Calculated properties

Task: estimate the HSE06+D3 result for ScI3 (scandium iodide) [Cmcm, No. 63].
Answer: calculated smallest direct gap 2.679 eV and energy relative to the P63/m structure -13.80 meV/atom

Task: estimate the GGA-PBEsol result for Cd3Be2SSe4 [I-4m2, No. 119].
Answer: calculated smallest direct gap 0.957 eV

Q: What does HSE give for HgAs2 (mercury arsenide) [Pna21, No. 33]?
A: The calculated smallest direct gap is 0.916 eV.

Q: What does vdW-DF-C09 give for Na2ZnTiTe4 (sodium zinc titanium telluride) [I-4, No. 82]?
A: The calculated smallest direct gap is 1.186 eV.

Task: estimate the SCC-DFTB+LJ (tight binding) result for C24H16S2 [P21, No. 4] (P = 1 GPa).
Answer: calculated smallest direct gap 2.009 eV

Task: estimate the r²SCANh result for intermetallic LiNbFeSn [F-43m, No. 216] (+1% (001) biaxial strain).
Answer: calculated smallest direct gap 1.886 eV

Q: What does GLLB-SC give for In2O3 (indium oxide) [C2/m, No. 12] (+3% (001) biaxial strain)?
A: The calculated smallest direct gap is 2.311 eV.
Experiment gives unstrained In2O3 (cubic bixbyite, Ia-3) a band gap of 2.7 eV (single crystal, photoemission).

Q: What does HSE give for 2H-GaP (+3.38% shear, axes [1-100] and [11-20])?
A: The calculated smallest direct gap is 2.035 eV, the hole mass (harmonic mean over directions) is 0.290 m_e, the energy relative to the unstrained cell is 4.199 meV/atom and the shear stress is 1.966 GPa.
Experiment gives GaP (wurtzite, P63mc) a band gap of 2.13 eV (nanostructure, 4 K). Experiment gives unstrained GaP (zincblende, F-43m) a hole mass of 0.5 m_e (300 K).

Task: estimate the HSE06+D3 result for C2Cl4N3P [Cmcm, No. 63] (+1% biaxial strain in (001), no Poisson relaxation).
Answer: calculated smallest direct gap 5.004 eV and hole mass (harmonic mean over directions) 1.992 m_e

Q: What does HSE give for Pb7SnSe8 (lead tin selenide) [Fm-3m, No. 225] (+1% biaxial strain in (001), no Poisson relaxation)?
A: The calculated smallest direct gap is 0.434 eV, the energy relative to the unstrained cell is 2.357 meV/atom and the mean in-plane stress, positive in tension is 1.299 GPa.

Task: estimate the PBE0 result for ordered ZnS0.6Se0.4 [Cm, No. 8].
Answer: calculated smallest direct gap 3.560 eV

Q: What does HSE06+D3 give for CSe2 [P42/mnm, No. 136] (P = 4 GPa)?
A: The calculated smallest direct gap is 2.281 eV, the elastic constant C11 is 24.25 GPa, the elastic constant C12 is 24.33 GPa, the elastic constant C13 is 17.79 GPa, the elastic constant C33 is 29.55 GPa and the elastic constant C44 is 8.10 GPa.